DFT results

formula  space group  system  method  remark  calculated energy gap [eV]  experiment
Mg5Pt3  Cmmm  -  HSE06  -  0.00  -
monoclinic C6H6IP  P2_1/m  -1.6% uniaxial deformation along [010]  TASK  -  3.44  -
monoclinic Ba2O10P2U  C2/m  -  r2SCAN  -  2.52  -
monoclinic Lu2NiO6Zn  C2/m  with the lattice vectors of La2NiZnO6  PBEsol  -  0.82  -
Hg2Cd4S2Te3Se  Cm  on the lattice of Hg2Zn4S2Te3Se  HSE06  doubtful: a control may not isolate what it is meant to, or may not be quite as described  0.47  -
cubic MoNb2Ta  Fm-3m  -  HSEsol  -  0.00  -
hexagonal GeNiTi  P-62m  -  TM  -  0.00  -
triclinic C6H5ClN2  P-1  -  HSE06+D3  -  3.51  -
rhombohedral F6MoNi  R-3  -1.2% uniaxial deformation along [0001]  evGW@r2SCAN  -  4.40  -
InF3  R-3c  +1.5% biaxial strain in the (0001) plane, other dimensions held  PBE0@PBE  -  7.05  unstrained InF3 (R-3c): band gap 8.2 eV
rhombohedral Ge3H3S6Sc  R3m  -  LDA  -  1.13  -
CsPdBr3  P63/mmc  -  HSE06  -  0.00  -
monoclinic As5Ga6P  Cm  -3% biaxial strain parallel to (010), zero out-of-plane strain  HSE06@PBE  -  1.64  -
monoclinic Se2Sn  P2_1/c  -  r2SCAN+D3(BJ)  -  1.74  Se2Sn (phase not stated): band gap 1.0 eV (single crystal, indirect)
orthorhombic Ta3Ti2W3  Immm  -  WC  -  0.00  -
trigonal C5MoSn4  P3m1  -  r2SCAN  -  0.00  -
orthorhombic inverse perovskite Ca3OSi  Pnma  -  evGW0@r2SCAN  -  0.95  band gap 0.87 eV (powder, diffuse reflectance)
SrIr2Si2  I4/mmm  +3% uniaxial strain along [100]  HSEsol  -  0.00  -
tetragonal Al4As3InN2  I-4m2  -  HSE06  -  0.00  -
monoclinic CrInTe4  P2/m  with the lattice vectors of CrAuTe4  r2SCAN  -  0.00  -
hexagonal CMnNb  P-62m  with the lattice vectors of HfMnC  HSE06  -  0.00  -
triclinic C3H5NSe2  P-1  -  HSE06+D3(BJ)  -  3.61  -
Cu2CdSiTe4  Ama2  -  HSE06  -  1.24  -
rhombohedral NbS6Sn2  R-3  -  HSE06  -  0.00  -